First-principles data

When MgZn3Te4 (magnesium zinc telluride) (P-43m) is calculated with DFT-HSE06, the calculated energy gap is 2.37 eV. As measured, MgZn3Te4 (alloy, F-43m) has a band gap of 2.4 eV (UV-vis-NIR transmittance). When Sc2Mg2Ag (I4/mmm) is calculated with linear response in r2SCAN, the total EPC strength is 0.39. We ran DFT-r2SCAN on the (101) face of Nb5Si4 (niobium silicide) (P41212) and found that its E_vac − EF is 4.69 eV. When CdInPS(11-20) (R3m) is calculated with r2SCAN+rVV10, the valence band maximum below the vacuum level is 5.78 eV. When Ti2Se (titanium selenide) (Pnnm) is calculated with r2SCAN+rVV10, the avg. imaginary dielectric constant from band-to-band transitions (800–2500 nm) is 38.1, the volume-normalized absorption cross-section of a small spherical particle in water, averaged over λ = 700–1350 nm is 4.9 μm² per μm³ and the volume-normalized absorption cross-section of a small spherical particle in water, averaged over λ = 400–700 nm is 15.1 μm² per μm³. When the Cr-Mn-Co-Ga compound CrMn4Co10Ga5 (R-3m) is calculated with DFT-r2SCAN, the mean atomic volume is 11.5 Å3/atom. We ran DFT-r2SCAN on SnGeO4(010) (Cmmm) and found that its γ_surf is 1.32 J m-2. When the (113) face of Cs2In7Sb (cesium indium antimonide) (P-4m2) is calculated with r2SCAN+rVV10, the γ_surf is 0.54 J m-2. We ran DFT-PBEsol on V2C (P-3m1) and found that its ρ(300 K) for 8 nm × 8 nm wire is 53.2 μΩ-cm. When D03 Fe3Ga (Fm-3m) is calculated with OFR2, the largest atomic magnetic moment is 2.42 μ_B, the μ_0M_s is 1.61 T, the abs((N_↑ − N_↓)/(N_↑ + N_↓)) at EF is 43 % and the energy advantage of parallel spin alignment over the best alternative arrangement is 60 meV per magnetic atom. Experiment gives it an ordered moment of 2.18 μB (for Fe, 298 K, site D). We ran TASK on Cu2ZnSiSe4 (Pmn21) and found that its calculated Eg,dir^TASK − Eg,fund^TASK is 0.00 eV. When the Zr-Pd compound ZrPd2 (I4/mmm) is calculated with DFT-r2SCAN, the formation energy per atom is -0.79 eV per atom. When YRh2Si2 (yttrium rhodium silicide) (I4/mmm) is calculated with phonons alone in r2SCAN, at 300 K, the electron MFP at 300 K (r²SCAN, incl. SOC correction if any) is 9.5 nm and the ρph(300 K) is 18.75 μΩ-cm. We ran DFT-r2SCAN on AlSiSe3 (P-31m) and found that its ion-clamped dielectric constant (r²SCAN) is 6.49. We ran G0W0 from r2SCAN on ZrTiPt6 (P63/mmc) and found that its G0W0 electron lifetime at 2 eV is 5.5 fs, its hot-electron inelastic mean free path at 2 eV calculated with G0W0 is 1.3 nm, its hot-electron inelastic mean free path at 5 eV calculated with G0W0 is 0.7 nm, its hot-hole lifetime at 2 eV (G0W0) is 9.4 fs and its hole IMFP at 2 eV (G0W0) is 2.5 nm. We ran strained cells' levels (r2SCAN, without spin-orbit coupling) on Ag2ZnIn2S5 (silver zinc indium sulfide) (Cm) and found that its CBM deformation potential E_def is 4.5 eV. We ran Boltzmann equation in r2SCAN, with K's mass set to 133 on potassium plumbate (P63/mcm) (temperature: 300, mass of: K, mass: 133.0) and found that its wave-like tunneling fraction of the lattice thermal conductivity at 300 K from the Boltzmann transport equation in r2SCAN with the mass of one element altered is 9.45 %, its 4-phonon to total scattering rate ratio τ_4ph⁻¹/τ_tot⁻¹ for heat-carrying modes with one element's mass rescaled (phonon BTE, r2SCAN, 300 K) is 11.2 %, its phonon mean free path at 50% cumulative lattice thermal conductivity at 300 K (BTE, r2SCAN, one element's mass changed) is 20.9 nm, its lattice thermal conductivity along the a axis at 300 K from the Boltzmann transport equation in r2SCAN with the atomic mass of one element changed is 3.37 W/(m K), its r2SCAN lattice thermal conductivity κ_lat in the b direction at 300 K from the Boltzmann transport equation with one element's mass altered is 3.37 W/(m K) and its r²SCAN Boltzmann transport lattice thermal conductivity κ_lat along c at 300 K with an artificial mass for one element is 2.21 W/(m K). We ran DFT-PBEsol on the Sr-Pd-Sn compound SrPd6Sn4 (P-6m2) and found that its net magnetization is 0.00 μB per atom. We ran r2SCAN+rVV10 on SrCaSn (Pnma) (temperature: 750) and found that its maximum directional lattice thermal conductivity at 750 K from the Boltzmann transport equation with r2SCAN is 0.94 W/(m K), its isotopically pure average lattice thermal conductivity at 750 K (r2SCAN, BTE) is 0.87 W/(m K), its 4-phonon to total scattering rate ratio for heat-carrying modes (phonon BTE, r2SCAN, 750 K) is 20.0 %, its thermal-conductivity-weighted median phonon mean free path at 750 K from r2SCAN BTE calculations is 10.2 nm, its r2SCAN phonon thermal conductivity in the a direction at 750 K from Boltzmann transport theory is 0.80 W/(m K) and its lattice contribution to the thermal conductivity along b at 750 K (Boltzmann transport, r2SCAN meta-GGA) is 0.94 W/(m K). We ran Meep, on r2SCAN on PrAuCd (P-62m) and found that its extinction ratio of the wire grid at 193 nm is 11.9 dB and its WGP transmission T (λ = 193 nm) is 24 %. When In5Te (indium telluride) (Cm) is calculated with DFT-r2SCAN, the mean atomic volume is 29.1 Å3/atom. When β-Ca2SiO4 (P21/c) is calculated with r2SCAN, from the elastic constants, the longitudinal sound velocity vl (polycrystalline average) is 7.44 km/s, the polycrystalline transverse sound velocity is 4.12 km/s and the Debye temperature θD calculated from elastic constants is 589 K. We ran Boltzmann equation in r2SCAN, with Mg's mass set to 200.6 on MgHgTe2 (magnesium mercury telluride) (R3m) (temperature: 300, mass of: Mg, mass: 200.6) and found that its wave-like tunneling fraction of the lattice thermal conductivity at 300 K from the Boltzmann transport equation in r2SCAN with the mass of one element altered is 3.72 %, its 4-phonon to total scattering rate ratio τ_4ph⁻¹/τ_tot⁻¹ for heat-carrying modes with one element's mass rescaled (phonon BTE, r2SCAN, 300 K) is 42.1 %, its phonon mean free path at 50% cumulative lattice thermal conductivity at 300 K (BTE, r2SCAN, one element's mass changed) is 43.5 nm, its lattice thermal conductivity along the a axis at 300 K from the Boltzmann transport equation in r2SCAN with the atomic mass of one element changed is 1.77 W/(m K), its r2SCAN lattice thermal conductivity κ_lat in the b direction at 300 K from the Boltzmann transport equation with one element's mass altered is 1.77 W/(m K) and its r²SCAN Boltzmann transport lattice thermal conductivity κ_lat along c at 300 K with an artificial mass for one element is 1.62 W/(m K). We ran DFT-r2SCAN on the (311) surface of BaAg2Zn3 (Cmcm) and found that its E_vac − EF is 3.43 eV.